{"formula": "hexagonal Bi₂NiMn₆", "sg": "P6̄2m", "case": "(101̄0)-plane biaxial strain: -1%", "xc": "DFT-r2SCAN", "volume [Å³ per atom]": 18.5}
{"formula": "CrF6", "sg": "R-3", "case": "+1.5% biaxial strain in the (11-20) plane, other dimensions held", "xc": "r²SCAN+rVV10", "mean distance to the nearest neighbour [Å]": 1.739, "shortest distance from Cr to its first shell of neighbours [Å]": 1.739, "longest distance from Cr to its first shell of neighbours [Å]": 1.739}
{"formula": "rhombohedral GaNiSc₂O₆", "sg": "R3", "xc": "DFT-HSE06", "net moment [μB per atom]": 0.10}
{"formula": "coronene (C₂₄H₁₂)", "case": "external pressure of 2 GPa", "xc": "r²SCAN+D3(BJ)", "lattice constant a [Å]": 9.622, "lattice constant c [Å]": 15.06, "density [g/cm³]": 1.631, "mean distance to the nearest neighbour [Å]": 1.192, "shortest distance from C to its first shell of neighbours [Å]": 1.078, "longest distance from C to its first shell of neighbours [Å]": 1.417, "measured": "C24H12 (P21/c): a = 10.049, c = 16.094 Å (on the paper's own axes)"}
{"formula": "ramsdellite TiO₂", "case": "(100)-plane biaxial strain: +2%", "xc": "DFT-r2SCAN", "volume [Å³ per atom]": 11.6, "measured": "unstrained TiO2 (Pnma): volume = 11.43 Å³/atom (diffraction)"}
{"formula": "PbSnZnS3", "sg": "I4mm", "xc": "DFT-PBEsol", "density of states within about 0.2 eV of the Fermi level [states/eV per atom]": 0.095}
{"formula": "hexagonal IrKS₂", "sg": "P6₃/mmc", "xc": "RPA@r²SCAN", "energy of formation [eV per atom]": -0.90}
{"formula": "tetragonal FeCuSr₂O₃Se", "sg": "P4/nmm", "xc": "DFT-HSE06", "largest spin moment on one atom [μB]": 4.151, "measured": "ordered moment = 4.07 μB (for Fe, 1.5 K, neutron powder diffraction)"}